Simulation summary

[PW91] Na3ScAs2 (Cmmm) (remark: doubtful: it includes the strain energy of another functional's geometry): formation energy = -0.5 eV per atom
[r2SCANh] Zr2PtNiGe2 (No. 115), fixed Ti2PtNiGe2 cell: calculated smallest direct gap = 1.371 eV
[mBJ] MgCdZn2O4 (C2), C2 order: hole mass (harmonic mean over directions) = 1.374 m_e
[DFT (PBE)] InSi2TaO8 (No. 119): volume = 11 Å³ per atom
[r2SCAN+rVV10] Bi2Te3 (No. 166): volume = 35 Å³ per atom [observed: volume 33.87 Å³/atom (diffraction)]
[GLLB-SC] 3C-GaP: calculated band gap = 2.5 eV [observed: band gap 2.25 eV (zincblende, indirect)]
[Stillinger-Weber (force field)] Zn7S4Se3 (No. 160), R3m atomic arrangement with 14% mixed pairs: energy relative to the R3m order with 29% unlike pairs = -1.190 meV/atom
[MACE-MPA-0 (machine-learned potential)] PdCoSn2 (No. 58): volume = 19 Å³ per atom
[rigid-ion Morse (force field)] thortveitite-type Sc2Si2O7: bulk modulus = 174 GPa
[DFT-LDA] In4TeSeS2 (No. 156): lowest optical phonon at the zone centre (negative if imaginary) = 20.69 cm⁻¹
[r2SCAN meta-GGA] Cd2SO (No. 123), +0.5% biaxial strain parallel to (110): strain normal to the (110) plane = -0.448 %
[Tersoff (force field)] 4H-SiC, pressurized to 5 GPa: volume = 10 Å³ per atom [observed: SiC (R3m) at ambient pressure: volume 10.36 Å³/atom (diffraction)]
[r2SCAN meta-GGA] Sr2ZrRuO6 (No. 123), P4/mmm before relaxation: density of states at the Fermi level = 0.243 states/eV per atom, spin polarisation near the Fermi level = -90.03 %, largest spin moment on one atom = 1.194 μB
[r2SCAN meta-GGA] elpasolite Cs2NaBiF6 (Fm-3m): calculated band gap = 5.5 eV
[DFT (PBE)] RuNiCu2 (Cm), +2% biaxial strain in the (100) plane: density of states within about 0.2 eV of the Fermi level = 1.164 states/eV per atom, mean Fermi velocity = 2.066 10⁵ m/s, spin polarisation near the Fermi level = -26.03 %, largest spin moment on one atom = 0.347 μB, energy relative to the unstrained cell = 9.900 meV/atom, mean in-plane stress, positive in tension = 6.244 GPa
[DFT-LDA] KCuO (No. 139): hole mass (harmonic mean over directions) = 4.150 m_e
[DFT (PBEsol)] Ta4CN3 (No. 166): volume = 11 Å³ per atom
[DFT (PBEsol)] TaNbP2 (No. 25): density of states within about 0.2 eV of the Fermi level = 0.180 states/eV per atom
[DFT (PBEsol)] Al3GaBi4 (No. 215), -0.5% biaxial strain parallel to (001): density = 6.439 g/cm³, mean distance to the nearest neighbour = 2.742 Å, shortest distance from Al to its first shell of neighbours = 2.745 Å, longest distance from Al to its first shell of neighbours = 2.745 Å, strain normal to the (001) plane = 0.610 %
[r2SCAN meta-GGA] AlTaO4 (Cmc21) (remark: doubtful): mean electron effective mass = 2.09 electron masses
[DFT (PBEsol)] Pt3Ni5Si4 (P3m1): volume = 12 Å³ per atom
[DFT (PBE)] Ni2GeSi (P21/m), at 2 GPa: lattice constant a = 5.273 Å, lattice constant b = 3.391 Å, lattice constant c = 5.733 Å, density = 7.066 g/cm³, mean distance to the nearest neighbour = 2.309 Å, shortest distance from Ni to its first shell of neighbours = 2.280 Å
[WC] PdNiSi2 (No. 11), -1% biaxial strain parallel to (001): density of states within about 0.2 eV of the Fermi level = 0.337 states/eV per atom
[rev-vdW-DF2] Ba2ZrTiO6 (P4/mmm), at 4 GPa: volume = 14 Å³ per atom